Computed values

We ran CHGNet 0.3.0 (machine-learned potential) on LiRh (P-6m2, hexagonal) and found that its cell volume per atom is 13 Å^3/atom.
In experiments on HfSi (Pnma), the volume is 16.97 Å³/atom (diffraction). When hafnium monosilicide (HfSi) (P63/mmc, hexagonal) is calculated with GGA-PBEsol, the cell volume per atom is 19 Å^3/atom.